2H-GeC; PBE0; calculated minimum direct band gap: 4.522 eV
TiSSe, sheet, on the lattice of SnSSe; rSCAN; calculated minimum direct band gap: 0.555 eV
ordered Ge0.5Si0.5O2 [P321]; HSE06@PBE; calculated minimum direct band gap: 5.573 eV
KI [P63/mmc]; GW (G0W0@PBE); calculated minimum direct band gap: 5.837 eV [experiment: KI (rocksalt, Fm-3m): band gap = 6.0 eV]
ordered Mg0.5Zn0.5O [Pmn21]; PBE; calculated minimum direct band gap: 1.755 eV [experiment: Mg0.5Zn0.5O (alloy, P63mc): band gap = 4.5 eV (film)]
ordered Sc0.25Al0.75N [P-43m]; LAK; calculated minimum direct band gap: 4.447 eV
BN, 2D sheet; PBE; calculated minimum direct band gap: 4.728 eV
ScTaO4 [Cmmm]; GW (G0W0@PBEsol); calculated minimum direct band gap: 4.071 eV
diamond (C); GLLB-SC; calculated minimum direct band gap: 6.983 eV [experiment: smallest direct gap = 7.3 eV (diamond, Γ25'v to Γ15c)]
HfO2 [P42/nmc], -2.4% uniaxial strain along [001]; AM05; calculated minimum direct band gap: 4.402 eV [experiment: unstrained HfO2 (phase not stated): smallest direct gap = 5.9 eV]
Ga2ScBN4 [P3m1], on the lattice of Ga2AlBN4; r2SCAN+rVV10; calculated minimum direct band gap: 2.617 eV
LaYAl2O6 [R32], +1.5% biaxial strain in the (10-10) plane; optB86b-vdW (remark: doubtful: the cells may differ in a second way, such as a distortion that only some of them made, so their differences needn't come from the stated change); calculated minimum direct band gap: 4.289 eV
wurtz-stannite Li2CdSnS4, +1.5% biaxial strain in the (010) plane; mBJ; calculated minimum direct band gap: 3.030 eV [experiment: unstrained Li2CdSnS4 (Pmn21): band gap = 3.26 eV (powder, diffuse reflectance)]
CdSnO3 [C2/m], +0.8% biaxial strain in the (100) plane; HSE06@PBE; calculated minimum direct band gap: 2.278 eV [experiment: unstrained CdSnO3 (Pnma): optical gap = 3.0 eV (at an unstated temperature)]
ZnTiCS [R3m]; HSE06+D3(BJ)-ATM+SOC; calculated minimum direct band gap: 1.661 eV
ordered MoS0.25Se1.75 [Pm], +3% biaxial strain in the (001) plane; PBE0; calculated minimum direct band gap: 2.099 eV
4H-SiC, started as P63mc (form 1); PBEsol; calculated minimum direct band gap: 3.234 eV [experiment: SiC (3C, F-43m): smallest direct gap = 6.0 eV (298 K)]
Mg2Pb4S5Se [P3m1]; PBE; calculated minimum direct band gap: 1.653 eV
Na2CO3 [C2/m]; revPBE+D3(BJ); calculated minimum direct band gap: 4.526 eV
Zr3Ge3N8 [R3]; PBE; calculated minimum direct band gap: 1.299 eV
TiGeO4 [Cmmm], -0.8% biaxial strain in the (001) plane; GW (G0W0@PBE); calculated minimum direct band gap: 2.732 eV
2H-MoTe2 [P63/mmc], -1% uniaxial strain along [11-20]; rev-vdW-DF2; calculated minimum direct band gap: 1.052 eV [experiment: MoTe2 (P63/mmc): smallest direct gap = 1.06 eV (roughly, as the A exciton's energy, at an unstated temperature, by spectroscopic ellipsometry, on exfoliated multilayer flakes)]
Na2GeO2 [P212121], on the lattice of Na2SnO2; HSE06@PBE; calculated minimum direct band gap: 3.510 eV
AgAsNF [R3m]; GW (G0W0@PBE); calculated minimum direct band gap: 1.991 eV